DFT results

Measurements on Cr2AlC (P63/mmc) find a band gap of 0 eV (a metal, no gap). Calculations on Cr2AlC MAX phase in P63/mmc, #194 with r²SCAN yield a calculated band gap Eg of 0.00 eV.

With WC, we obtain for Fe6GaGe in P4/mmm, #123 (+3% equibiaxial strain in (001)) a near-Fermi-level density of states (DOS, window half-width ≈ 0.2 eV) of 0.529 states/eV per atom, a spin polarization P close to the Fermi level of -62.93 %, a largest local spin magnetic moment μ_spin of 2.432 Bohr magnetons, a strain energy per atom of 9.299 meV per atom and an average in-plane stress (σxx + σyy)/2 (tensile > 0) of 3.504 GPa.